Simulation summary

PBE gives Ge2BiGa3Se8 [C222] a density of states within about 0.4 eV of the Fermi energy of 0.301 states/eV per atom. r2SCAN gives TiNbO4 [Pca21] (biaxial ε_∥ = -3.6%, (100) plane) a density of states within about 0.4 eV of the Fermi energy of 0.390 states/eV per atom, a DOS spin polarization near E_F of 62.63 % and a maximum local spin moment of 0.445 μB. optB88-vdW gives AuCuSn2 [P3m1] (biaxial ε_∥ = -1.2%, (0001) plane) a density of states within about 0.4 eV of the Fermi energy of 0.345 states/eV per atom, an E(ε) − E(0) of 2.966 meV/atom and a mean in-plane stress σ_∥ (positive = tensile) of -1.615 GPa. PBEsol gives tetragonal Tl2201 a density of states within about 0.4 eV of the Fermi energy of 0.123 states/eV per atom. SCAN predicts that γ-cobalt(II) orthosilicate (non-spin-polarized) has a density of states within about 0.4 eV of the Fermi energy of 0.945 states/eV per atom. r2SCAN gives SrFeO2 [P4/mmm] (ferromagnetic configuration) a density of states within about 0.4 eV of the Fermi energy of 0.316 states/eV per atom, a DOS spin polarization near E_F of -65.79 % and a maximum local spin moment of 3.092 μB. As measured, SrFeO2 (P4/mmm) has an ordered moment of 3.6 μB (for Fe, 10 K, neutron powder diffraction). SCAN gives RuTa3O8 [Cmmm] a density of states within about 0.4 eV of the Fermi energy of 0.142 states/eV per atom. r2SCAN predicts that TaW2CN2 [P3m1] (at 2 GPa) has a density of states within about 0.4 eV of the Fermi energy of 0.477 states/eV per atom. PBE gives EuSrO2 [P2/m] (+3.6% [001] uniaxial strain) a density of states within about 0.4 eV of the Fermi energy of 0.541 states/eV per atom, a DOS spin polarization near E_F of 81.79 %, a maximum local spin moment of 6.602 μB, an E(ε) − E(0) of 9.407 meV/atom and a σ (uniaxial, tension positive) of 5.076 GPa. PBEsol gives Ti3Nb3Al2C4 [P-3m1] (+3% biaxial strain parallel to (0001), zero out-of-plane strain) a density of states within about 0.4 eV of the Fermi energy of 0.336 states/eV per atom, an E(ε) − E(0) of 29.45 meV/atom and a mean in-plane stress σ_∥ (positive = tensile) of 11.54 GPa. BLYP gives RuCo [P3m1] a density of states within about 0.4 eV of the Fermi energy of 1.147 states/eV per atom, a DOS spin polarization near E_F of -5.13 % and a maximum local spin moment of 1.520 μB. r2SCAN predicts that Fe5Co6Pt2Cu [P4mm] has a density of states within about 0.4 eV of the Fermi energy of 0.479 states/eV per atom, a DOS spin polarization near E_F of -47.37 % and a maximum local spin moment of 3.004 μB.